DFT results

Formula, Space group, Case, Functional, Mean atomic volume [Å^3/atom], observed
HgMn3O6, C2/m, -, r2SCAN+U, 12.1, -
U2Li7N6, Cmmm, -, DFT-r2SCAN, 13.7, -
LiNaSi2O5, C222_1, -, DFT-r2SCAN, 11.8, -
Mn4Na3O8, C2/m, -, DFT-r2SCAN, 10.8, -
BaGe3P2S4, P1, -, r2SCAN+rVV10, 23.4, -
LaMnFeSi2, I-4m2, -, DFT-r2SCAN, 17.7, -
double perovskite ReCoBa2O6, -, -, r2SCAN+U, 13.3, -
Y2GeI2, P-3m1, -, DFT-PBE, 36.0, -
SnWO4, I41/amd, -, DFT-r2SCAN, 16.6, SnWO4 (Pnna): volume 13.65 Å³/atom (diffraction)
CsLaSe2, R-3m, -, DFT-r2SCAN, 36.5, -
Ta3GeC, Pnma, no spin, DFT-PBE, 14.8, -
BeU2B, Cm, -, DFT-PBE, 14.5, -